Simulation summary

formula & symmetry & case & method & remark & result & measured \\
\hline
marcasite ruthenium diphosphide (010) surface & - & 11.7 Å film & CHGNet 0.3.0 (machine-learned potential) & - & surface formation energy 0.52 J/m2 & - \\
ullmannite-type NiSbSe (001) surface & - & 9.0 Å film & DFT-PBEsol & - & surface formation energy 0.62 J/m2 & - \\
SrAlSnH & P3m1 & P substituting for Sn, 1 in 9 & DFT (r2SCAN) & - & unit-cell edge length a 4.464 Å; cell length c 5.089 Å; average distance from the impurity site to the 3 nearest atoms 2.461 Å; atomic volume change ΔΩ/Ω$_0$ -1.884 % & - \\
CoAg (11$\bar{2}$0) surface & P$\bar{6}$m2, no. 187 & 5.4 Å film & DFT-PBE & - & electronic density of states near the Fermi level (within about 0.2 eV) 1.050 states/eV per atom; spin polarization around the Fermi energy -64.51 %; maximum site-projected spin moment 1.822 μB & - \\
Hf$_2$Zr$_3$CN$_4$ & Cm, no. 8 & - & LAK & - & electronic density of states near the Fermi level (within about 0.4 eV) 0.280 states/eV per atom & - \\
ordered Hf$_{0.75}$Zr$_{0.25}$S$_2$ & P$\bar{3}$m1, no. 164 & neutral S vacancy (VS) (site 1 of 4), 36-atom cell, from the pure elements & DFT (r2SCAN) & doubtful: it includes the strain energy of another functional's geometry & ΔE$_f$ 4.32 eV & - \\
CuAu-I-type PtMn & - & - & SevenNet-l3i5 (machine-learned potential) & - & average volume per atom 15.2 Å^3/atom & volume = 14.66 Å³/atom (diffraction) \\
BiSbTeSe$_2$ & - & ultrathin sheet & SCAN & doubtful: it includes the strain energy of another functional's geometry & E$_f$ -0.18 eV atom⁻¹ & - \\
antimony (Sb) & - & (0001)-cut slab, about 11 Å thick, with Sn for the outermost Sb & DFT-PBE & - & electronic density of states near the Fermi level (within about 0.2 eV) 0.557 states/eV per atom & - \\
ordered BaHf$_{0.5}$Zr$_{0.5}$O$_3$ & P4/mmm, no. 123 & N atom occupying an O lattice site (NO) (next to 1 Hf and 1 Zr), 16.7% N & DFT-PBEsol & doubtful & maximum site-projected spin moment 0.509 μB & - \\
In$_2$Ga$_4$AsSb$_5$ & Pm, no. 6 & Sn atom occupying an In lattice site (SnIn) (next to 4 Sb), 1 in 4 & DFT-PBE & - & electronic density of states near the Fermi level (within about 0.4 eV) 0.134 states/eV per atom & - \\
AlN & - & (001) film, about 10 Å thick, with In for the outermost Al & PBE0@PBE & - & calculated min. direct gap 3.133 eV & - \\